Computed values

formula & space group & case & expt. & functional & remark & result \\
\hline
LiHgI3 & C2/m & - & - & GGA-PBEsol & - & mean atomic volume 34.4 Å3/atom \\
BF$_{2}$ & P2$_{1}$/c, no. 14 & at 1 GPa & - & HSE06+D3 & - & lowest Γ-point phonon frequency excluding acoustic modes (imaginary reported as negative) 52.46 cm-1 \\
SrAu$_{3}$ & R$\bar{3}$m, no. 166 & on the lattice of SrZn3 & - & HSE & - & DOS within ~0.2 eV of E$_{F}$ 0.206 states/eV per atom; Fermi velocity averaged over the Fermi surface 9.599 10⁵ m/s \\
YCdCu & I4mm & - & - & GGA-PBEsol & - & lowest Γ-point phonon frequency excluding acoustic modes (imaginary reported as negative) 118.7 cm-1; phonon-induced electrical resistivity parallel to the basal plane at 300 K 34.65 μΩ cm; c-axis ρ$_{e}$-ph at 300 K 48.96 μΩ cm; electron-phonon coupling parameter 0.795; mean free path l$_{e}$ of conduction electrons at 300 K 3.942 nm \\
CsKS & P42/mmc & - & - & AM05 & - & calculated bandgap 1.91 eV \\
Zr5W & C2/m & - & - & HSE & without LO-TO splitting & highest-frequency Γ mode without LO–TO splitting 204 cm-1 \\
HfVTi2N4 & Pmmm & - & - & GGA-PBEsol & - & calculated bandgap 0.00 eV \\
Cs$_{2}$PbClI$_{3}$Br$_{2}$ & Fmm2, no. 42 & - & - & HSE & doubtful & hole conductivity effective mass (directional harmonic mean) 0.794 mₑ \\
strontium trisulfide (SrS$_{3}$) & Aea2, no. 41 & - & - & HSE & without LO-TO splitting & highest-frequency Γ mode without LO–TO splitting 513 cm-1 \\
LiSnAs & R$\bar{3}$m, no. 166 & -1% biaxial strain in the (10-10) plane & - & LAK & - & E$_{strain}$ 0.758 meV per atom; mean in-plane normal stress in the tension-positive convention -0.502 GPa \\
CuAlF$_{4}$ & I$\bar{4}$, no. 82 & - & - & HSE & doubtful: it relaxed to a cell whose proportions differ from the given one's by over 8% & E$_{form}$ -2.74 eV/atom \\
LiAuO$_{2}$ & Cmcm, no. 63 & - & - & HSE06+BSE & - & E$_{b}$^exc of the direct-exciton ground state 1.189 eV \\
ZrTi$_{2}$Ru & P4mm, no. 99 & - & - & rev-vdW-DF2 & - & DOS within ~0.2 eV of E$_{F}$ 1.282 states/eV per atom; Fermi velocity averaged over the Fermi surface 2.761 10⁵ m/s \\
BAl3N2As2 & Cm & - & - & HSE & - & calculated lowest direct band-gap energy E$_{dir}$ 0.648 eV \\
ZrRuCu2 & P4/mmm & - & - & GGA-PBEsol & - & θ$_{D}$ from elastic constants 394.6 K \\
TiZrMo2Si2 & I4mm & - & - & GGA-PBEsol & - & mean atomic volume 16.0 Å3/atom \\
rocksalt barium telluride & Fm$\bar{3}$m, no. 225 & +3% biaxial strain in the (110) plane & unstrained BaTe (Fm-3m): volume = 42.62 Å³/atom (diffraction) & LAK & - & mean atomic volume 47.5 Å3/atom \\
SnSi4GeC4 & Cm & - & - & DFT-LDA & doubtful: it includes the strain energy of another functional's geometry & E$_{form}$ 0.22 eV/atom \\
Ca$_{2}$ZnNi$_{2}$ & Immm, no. 71 & -0.8% biaxial strain in the (100) plane & - & HSEsol & - & DOS within ~0.2 eV of E$_{F}$ 0.381 states/eV per atom; E$_{strain}$ 0.741 meV per atom; mean in-plane normal stress in the tension-positive convention -0.695 GPa \\
RbTlSe & R3m, no. 160 & - & - & r²SCAN & - & hole conductivity effective mass (directional harmonic mean) 0.941 mₑ \\
Mg$_{4}$Al & Immm, no. 71 & - & - & SCAN & - & DOS within ~0.2 eV of E$_{F}$ 0.383 states/eV per atom \\
RuCu2Al3 & P-3m1 & - & - & GGA-PBEsol & - & DOS within ~0.2 eV of E$_{F}$ 0.308 states/eV per atom; Hill-averaged shear modulus G$_{H}$ 65.90 GPa; isotropic Young's modulus in the Voigt–Reuss–Hill (VRH) scheme 173.8 GPa; stiffness matrix element C11 290.2 GPa; stiffness matrix element C12 114.7 GPa; stiffness matrix element C13 83.09 GPa \\
ScPd$_{4}$Au & F$\bar{4}$3m, no. 216 & - & - & DFT-LDA & - & DOS within ~0.2 eV of E$_{F}$ 0.584 states/eV per atom \\
V$_{2}$Al & I4/mmm, no. 139 & - & - & HSEsol+SOC & - & mean atomic volume 13.6 Å3/atom \\
β-Sn3N4 & P63/m & - & - & MVS & - & CBM effective mass 0.16 mₑ \\
In$_{3}$BN$_{4}$ & P$\bar{4}$3m, no. 215 & - & - & GGA-PBEsol & without LO-TO splitting & highest-frequency Γ mode without LO–TO splitting 685 cm-1 \\
CaAg$_{2}$S$_{2}$ & I4$_{1}$/amd, no. 141 & - & - & r²SCAN & - & CBM effective mass 0.24 mₑ \\
Ga2At3 & I41/amd & -1.5% biaxial strain in the (110) plane & - & HSE & doubtful & DOS within ~0.2 eV of E$_{F}$ 0.110 states/eV per atom \\
In$_{4}$AlAs$_{2}$P$_{3}$ & Imm2, no. 44 & - & - & SOGGA & - & mean atomic volume 25.1 Å3/atom \\
VFeCoGa & F-43m & -0.8% biaxial strain in the (001) plane & - & GGA-PBEsol & - & mean atomic volume 11.3 Å3/atom \\
SrPd2In & P63/mmc & +0.5% uniaxial strain along [11-20] & - & HSEsol & - & calculated bandgap 0.00 eV \\
Cr3Si-type Nb$_{3}$Sb & - & - & - & r²SCAN & - & bulk elastic modulus 182 GPa \\